DFT results

MgSn2CoO4 (Pm) by optB88-vdW => total magnetic moment per atom 0.00 μB/atom
Na2CoRuO4 (C2/m), +0.8% (100) biaxial strain by GGA-PBE => total magnetic moment per atom 0.60 μB/atom
iron platinum (Pm-3m) by r²SCAN (remark: not the ground state) => total magnetic moment per atom 1.81 μB/atom [experiment: FePt (P4/mmm): saturation moment per atom = 1.7 μB (magnetization)]
CrTiCN (Pmmm), +3% [010]/[001] shear strain by LDA => total magnetic moment per atom 0.00 μB/atom